Calculated properties

DFT-PBEsol gives CoNi₄PdPt₂Si₄ in I4mm an electronic density of states near the Fermi level (within about 0.4 eV) of 0.381 states/eV per atom, a G_H of 72.68 GPa, a VRH-averaged elastic modulus E of 197.0 GPa, a highest Γ-point phonon frequency of the simulation cell of 463.7 1/cm, a ΔH_mix relative to PtPdNi₂Si₂ (P4mm) and PtCoNi₂Si₂ (P4mm) of -1.932 meV/atom and a VRH Poisson's ratio of 0.355. HSE12 predicts that La₄N₂O₃ in C2/m has a calculated E_gap of 3.0 eV. As measured, undoped GaSe (R3m) has a band gap of 2.0 eV. r2SCAN+D3(BJ) predicts that Cr substituting for Se (site 1 of 2) in gamma-GaSe in R3m (1 in 14) has a calculated width of the largest electronic gap close to E_F of 0.464 eV and a calculated energy separation between the highest filled and lowest empty states of 0.000 eV. r2SCAN+SOC predicts that Pt substituting for Ag in Au2AgSn in P4/mmm (1 in 8) (remark: doubtful: it includes the strain energy of another functional's geometry) has a substitution energy E_sub of -0.1 eV. r2SCAN-L gives AlAu₂Ca₂ in C2/c (remark: doubtful: it includes the strain energy of another functional's geometry) a formation enthalpy of -0.7 eV atom⁻¹. PET-MAD-S 1.6 (machine-learned potential) gives a Sb-for-As substitution in AgAs₂LiRa in I4̄m2 (site fraction 1/10) a substitution energy E_sub of 0.3 eV. DFT-r2SCAN predicts that NiPt₂Y₃ in P4/mmm has a lattice parameter a of 3.449 angstrom, a c-axis lattice parameter of 10.35 angstrom, a mass per unit volume of 9.655 g/cm3, a nearest-neighbor distance averaged over all atoms of 2.978 angstrom and a shortest nearest-neighbor distance of 2.954 angstrom. DFT-PBEsol predicts that a neutral As vacancy defect (8-fold site) in As₄K₇Ta in Pmn2₁ (24 atoms per supercell, pure elements as reference) has a defect formation enthalpy ΔH_f of 3.2 eV. PET-OMAD-S (machine-learned potential) gives Cu₅Sn in R32 a formation enthalpy of 0.0 eV atom⁻¹. DFT-PBEsol gives AlGa₈Ni₆ in R3̄ a volume of 13 Å^3/atom. DFT (LDA) predicts that the (10-10) surface of Pb3SnS4 in R-3m (3.6 Å film) has a calculated E_gap of 0.7 eV. DFT (LDA) predicts that Au substituting for Zn in Mg2IrZn2 in C2/c (1 in 12) (remark: doubtful: it includes the strain energy of another functional's geometry) has a substitution energy E_sub of -0.3 eV. r2SCAN+SOC gives the (010) C₆Hf₅Sc surface in C2/m (4.9-Å-thick slab) a vacuum work function of 3.8 eV. DFT-HSE06 predicts that LuBiO4 in C2/c has a lattice parameter a of 7.194 angstrom, a b lattice parameter of 11.01 angstrom, a c-axis lattice parameter of 5.188 angstrom, a mass per unit volume of 9.758 g/cm3, a nearest-neighbor distance averaged over all atoms of 2.058 angstrom and a conventional unit-cell parameter β of 132.1 °. DFT-r2SCAN predicts that a neutral S vacancy (site 2 of 4) in CdZn5S4Te2 in P3m1 (36-atom cell) has an average outward movement of the atoms coordinating the defect site of -0.217 angstrom and a maximum host-atom displacement of 0.876 angstrom. MACE-MPA-0 (machine-learned potential) gives an Ir-for-Nb substitution (7-fold site) in Nb₅Te₄ in I4/m (site fraction 1/15) a substitution energy E_sub of 0.6 eV. DFT-HSE06 predicts that the (100) Br₂Cl₄Cs₂Ir surface in I4/mmm (14.8-Å-thick slab) (remark: doubtful: the cells may be in different spin or electronic states, so their differences needn't come from the stated change) has an electron affinity χ of 6.0 eV. DFT-r2SCAN predicts that Ni₃Pt in I4/mmm has a formation enthalpy of -0.1 eV atom⁻¹. MS-B86bl predicts that a neutral Sn vacancy defect (site 3 of 3) in Ga₃MgSn₄Sr₂ in P4̄m2 (30 atoms per supercell, pure elements as reference) (remark: doubtful: it includes the strain energy of another functional's geometry) has a defect formation enthalpy ΔH_f of 0.6 eV. DFT-PBEsol predicts that the (110) AlCoMn₂ surface in P4mm (4.0-Å-thick slab) (remark: doubtful: a reported test of magnetic order or of stability may not show what is said of it) has a magnetic moment of 0.1 Bohr magnetons per atom. DFT-r2SCAN predicts that the (11-20) surface of BaMoF6 in R-3m (11.2 Å film) has a magnetic moment of 0.2 Bohr magnetons per atom. DFT-PBEsol gives a (001) surface slab of Au₂Cu (≈11 Å thick, Au → Pd substitution at the outermost Au sites) a vacuum work function of 5.2 eV. MACE-MPA-0 (machine-learned potential) predicts that Bi₄Cd₄ScZr₃ in I4̄2m has a polycrystalline transverse sound velocity of 1.355 km/s and a θ_D^el of 153.9 K. DFT-HSE06 predicts that Nb₂Pd₉Y in I4/mmm has an electronic density of states near the Fermi level (within about 0.4 eV) of 0.286 states/eV per atom. DFT-r2SCAN gives a neutral Cr-on-Y antisite defect in CCr₂Si₂Y₂ in C2/m (periodic cell with 28 atoms) (remark: doubtful) a DOS spin polarization near E_F of 11.63 %, a total magnetic moment per cell of 4.264 μ_B and a largest local spin magnetic moment μ_spin of 3.347 μ_B. r2SCAN-L predicts that S₂Se₂SnTi in Imm2 (remark: doubtful: it includes the strain energy of another functional's geometry) has a formation enthalpy of -0.8 eV atom⁻¹. TM predicts that Cr4Fe in I4/m has a magnetic moment of 0.4 Bohr magnetons per atom. DFT-HSE06 gives neutral interstitial C in Ag₉BiIn₂ in P4/mmm (24 atoms per supercell, pure elements as reference) (remark: doubtful: it includes the strain energy of another functional's geometry) a defect formation enthalpy ΔH_f of 4.2 eV. MS-PBEl gives the (110) surface of HfZr3Pd2 in P4mm (4.7 Å film) a calculated E_gap of 0.0 eV. DFT-PBEsol gives NbRbS₃ in Cmc2₁ a volume of 25 Å^3/atom. r2SCAN+D3(BJ)-ATM+SOC gives the (010) Lu₂S₂Te surface in Immm (7.8-Å-thick slab) an ionization energy of 5.5 eV. When undoped Ag2CdGeS4 (orthorhombic) is measured, the band gap is 2.32 eV. DFT-HSE06 predicts that a Re-for-Ge substitution in wurtz-stannite Ag₂CdGeS₄ (site fraction 1/4) (remark: doubtful) has a calculated width of the largest electronic gap close to E_F of 0.870 eV.